ordered HgSe0.4Te0.6 [No. 119]; Hartree-Fock; calculated smallest direct gap: 5.335 eV
LiCdInSe3 [Cm], +2.4% biaxial strain in the (001) plane; r2SCAN meta-GGA; calculated smallest direct gap: 1.498 eV
ordered Sn0.1Si0.3Ge0.6 [No. 8]; r2SCAN meta-GGA; calculated smallest direct gap: 0.839 eV
GaAlPAs [No. 160], at the lattice parameters of InAlPAs; HSE03; calculated smallest direct gap: 1.225 eV
B4N2PAs [No. 156], [11-20]–[0001] shear strain: +0.75%; HSE03 (remark: doubtful); calculated smallest direct gap: 0.408 eV
MgCu2SnS4 [No. 111], at the lattice parameters of MgCu2SnSe4; HSE06 hybrid DFT; calculated smallest direct gap: 0.949 eV; vs observed: unstrained MgCu2SnS4 (I-42m): band gap = 1.6 eV
Y3Sc2InN6 [C2/m]; r2SCAN+D3(BJ)-ATM; calculated smallest direct gap: 1.088 eV
Ca2LaTaO6 [No. 148], (0001) in-plane biaxial strain of +1.6%, no out-of-plane cell relaxation; r2SCAN+rVV10; calculated smallest direct gap: 4.263 eV
scandium niobate (ScNbO4) [No. 12], biaxial ε_∥ = +0.8%, (001) plane; r2SCAN+D3(BJ)-ATM; calculated smallest direct gap: 4.202 eV; vs observed: ScNbO4 (P2/c): optical gap = 4.8 eV (from a fit with excitons, not a Tauc plot, at room temperature, by diffuse reflectance, on a powder)
Sn2HfS2Se4 [P3m1]; HISS; calculated smallest direct gap: 1.895 eV
Mg3ZnS3Te [R3m], on the lattice of Cd3ZnS3Te; HISS; calculated smallest direct gap: 3.083 eV
beta-silicon nitride, [0001]–[1-100] shear strain: +1.12%; HSE06 hybrid DFT; calculated smallest direct gap: 6.023 eV; vs observed: unstrained Si3N4 (γ, spinel, Fd-3m): band gap = 5.05 eV (direct)
BeSiP2 [I-42d]; HSE06 hybrid DFT; calculated smallest direct gap: 1.869 eV
CaBi2SnO6 [R3], -0.5% uniaxial strain along [11-20]; HSE06 hybrid DFT; calculated smallest direct gap: 4.388 eV
RbIn2BiI6 [No. 146]; HISS; calculated smallest direct gap: 2.749 eV; hole mass (harmonic mean over directions): 0.850 m_e; shear modulus (Hill average): 1.75 GPa; Young's modulus (Hill average): 4.97 GPa; elastic constant C11: 12.76 GPa; elastic constant C12: 11.11 GPa
CsAuSe3 [No. 15]; DD-r2SCANH; calculated smallest direct gap: 2.001 eV